Calculated properties

Crystal	Symmetry	Case	Functional	Remark	Result	experiment
Hg5Te4Se	R3m	-	HSE06+D3	-	magnetic moment 0.00 μB per atom	-
hexagonal Co-Ni compound CoNi	P-6m2, No. 187	-	PBEsol+DMFT at 600 K with a fixed double counting, paramagnetic	-	DMFT bandgap Eg in the PM phase 0.0 eV; DFT+DMFT mass enhancement factor 2.26; linear specific-heat coefficient γ (DMFT, per f.u.) 37.6 mJ/(mol K²); maximum instantaneous local moment along a single axis (DMFT) 1.66 μ_B; maximum persistent local moment μ_loc (one Cartesian component, paramagnetic DMFT) 0.94 μ_B	-
orthorhombic KGeON	Pca2_1, No. 29	-	DFT-r2SCAN	-	compression modulus 82 GPa	-
orthorhombic Sc-Ga compound ScGa	Cmcm, No. 63	-	DFT-r2SCAN	the magnetic order is undecided	maximum magnetic moment on an individual atom 0.10 μ_B; magnetization 0.06 T; magnitude of the spin polarization at the Fermi level 24 %; energetic preference for ferromagnetism over the lowest-lying alternative ordering 2 meV per magnetic atom	-
MnSn2O6	P42/mnm	-	a test of r²SCAN's magnetic order (no splitting calculated)	not an altermagnet	HSE06 mean altermagnetic band splitting 0.000 eV	-
orthorhombic lithium gold sulfide (LiAuS)	Fddd, No. 70	(110) facet	DFT-r2SCAN	-	specific surface energy 0.49 J/m2	-
Nb3MoRu	I4mm	-	r²SCAN+rVV10	-	calculated energy band gap 0.00 eV	-
CdAlSbS	Pca21	light: sun, lifetime: 1, gap: HSE06, bands: semilocal	a photovoltaic cell's simulation (drift-diffusion, with HSE06's gap and AMSET on r²SCAN's bands)	-	η_cell under solar irradiation 16.3 %; open-circuit photovoltage under sunlight 1.13 V; short-circuit current per unit incident power under solar illumination 174 mA/W; fill factor under solar illumination 83 %	-
monoclinic silver hafnium fluoride (Ag3Hf2F14)	C2/m, No. 12	-	DFT-r2SCAN	-	formation enthalpy -2.77 eV/atom	-
Zr2NiP	P21/m	-	the RPA on formation and cohesion (on r²SCAN's orbitals)	from hcp Zr	formation energy E_f at the RPA level -1.04 eV/atom	-
rhombohedral scandium indium telluride (ScInTe3)	R3m, No. 160	-	r²SCAN+rVV10	-	calculated difference between the minimum direct gap and the fundamental band gap of the freestanding monolayer 0.18 eV; single-layer E_vac − E_VBM (E_vac − EF for a metal) 5.15 eV; vacuum level difference across the freestanding monolayer 1.59 eV; calculated bandgap difference ΔEg (isolated layer minus bulk crystal) -0.09 eV; 2D magnetization M2D of a freestanding layer 0 μB per nm²	-
tetragonal magnesium manganese telluride (MgMnTe2)	I-42d, No. 122	-	the RPA on the spins' coupling (on r²SCAN+U's orbitals)	-	RPA energy difference ΔE = E(AFM) − E(FM) -25 meV per magnetic atom; J_RPA for the M–X–M superexchange path -6.1 meV	-
α-Cu3V2O8	-	-	r²SCAN+U+rVV10	-	compression modulus 89 GPa	bulk modulus 52 GPa (high-pressure synchrotron X-ray diffraction)
triclinic hafnium molybdenum oxide (Hf2MoO6)	P-1, No. 2	-	r²SCAN+U	-	compression modulus 239 GPa	-
monoclinic Al3AsSe3	Cm, No. 8	-	AFQMC on cohesion (with the RPA's size correction)	-	cohesive energy from auxiliary-field quantum Monte Carlo 4.00 eV/atom; fraction of the cohesive energy due to electron correlation 37.9 %	-
triclinic ordered Hf0.875Ti0.125O2	P1, No. 1	-	DFT-HSE06	-	calculated energy band gap 4.90 eV	-
W2MnB2	P4/mbm	double counting: following, bands: r2scan, kelvin: 600	r²SCAN+DMFT at 600 K	-	DMFT magnetic-ion character of the band-edge states (lesser of the two edge values, 0 if there is no gap or a broad band defines it) 0.00 %	-
cubic perovskite BaMoO3	Pm-3m, No. 221	-	DFT-r2SCAN	-	density 7.01 g cm⁻³; energy relative to the most stable decomposition products -24 meV/atom; cohesive energy Ec 5.88 eV/atom; DOS at the Fermi level 0.31 per eV per atom	density 7.079 g/cm³ (perovskite type, X-ray cell volume)
tetragonal potassium magnesium hydride (K4Mg3H10)	I4/mmm, No. 139	-	DFT-HSE06	-	calculated direct gap Eg^dir 4.83 eV	-
triclinic LiC3H2N7·H2O	P-1, No. 2	-	r²SCAN+rVV10	-	formation enthalpy -0.21 eV/atom	-
monoclinic Cu2CoSiO5	C2/m, No. 12	-	r²SCAN+DMFT at 600 K, paramagnetic	-	maximum instantaneous local moment along a single axis (DMFT) 2.90 μ_B; maximum persistent local moment μ_loc (one Cartesian component, paramagnetic DMFT) 2.88 μ_B; DMFT band gap in the paramagnetic phase 3.38 eV	-
orthorhombic V-Mo-Rh compound V6Mo5Rh	Immm, No. 71	-	PBEsol+DMFT at 600 K with a fixed double counting	-	DMFT magnetic-ion character of the band-edge states (lesser of the two edge values, 0 if there is no gap or a broad band defines it) 0.00 %	-
Co2Si3	Pcca	-	DFT-r2SCAN	-	mean atomic volume 11.7 Å^3/atom	-
monoclinic Ga2S3	Cc	-	HSEsol	-	magnetic moment 0.00 μB per atom	-